HSE06 gives zinc-blende InP (space group F-43m) (+1% (001) biaxial strain, out-of-plane dimension fixed) a calculated direct gap Eg,dir of 0.889 eV. In experiments on unstrained InP (F-43m), the band gap is 1.3 eV (300 K).
rSCAN gives sillimanite (Al2SiO5) (space group Pnma) a calculated direct gap Eg,dir of 6.102 eV. In the lab, it shows a band gap of 9.1 eV (single crystal, XPS valence edge plus core-level electron energy loss onset).
HSE06@PBE predicts that Sn2O3 (space group Cmcm) has a calculated direct gap Eg,dir of 2.800 eV.
HSE06 gives Ca2In2O5 (space group Pmm2) a calculated direct gap Eg,dir of 2.817 eV.
mBJ gives GaAl2N3 (space group P3m1) a calculated direct gap Eg,dir of 3.808 eV. Experiment gives GaAl2N3 (alloy, P63mc) a band gap of 4.87 eV (film, optical transmittance and reflectance).
GW (G₀W₀@PBE) predicts that Zr2SSe3 (space group P3m1) has a calculated direct gap Eg,dir of 1.571 eV.
HSE06@PBE gives a 2D slab of ZrHf2S6 a calculated direct gap Eg,dir of 2.257 eV.
BLYP predicts that Ta2O5 (space group Cm) has a calculated direct gap Eg,dir of 2.946 eV. As measured, Ta2O5 (Amm2) has a band gap of 4.0 eV (powder, diffuse reflectance).
PBEsol gives LaLuSe3 (space group C2/m) a calculated direct gap Eg,dir of 0.982 eV.
r2SCAN predicts that InAlAsSb (space group Pmm2) has a calculated direct gap Eg,dir of 0.619 eV.
RPBE gives HfZrO4 (space group P21/m) a calculated direct gap Eg,dir of 4.424 eV.
LDA gives WMo3O8 (space group P-6m2) (+2% uniaxial strain along [1-100], other dimensions held) a calculated direct gap Eg,dir of 1.140 eV.
LDA gives Mg3ZnO4 (space group P4/mmm) a calculated direct gap Eg,dir of 3.541 eV.
r2SCAN gives Li4ScNbN4 (space group P2/m) a calculated direct gap Eg,dir of 1.221 eV.
GW (G₀W₀@PBE) predicts that InGaN2 (space group P3m1) (+0.5% isotropic strain within the (10-10) plane) has a calculated direct gap Eg,dir of 0.459 eV. In the lab, In0.5Ga0.5N (alloy, wurtzite, P63mc) shows a band gap of 1.75 eV (film, 295 K, optical absorption).
rSCAN gives Bi4SSeTe4 (space group C2/m) (P = 2 GPa) a calculated direct gap Eg,dir of 0.180 eV.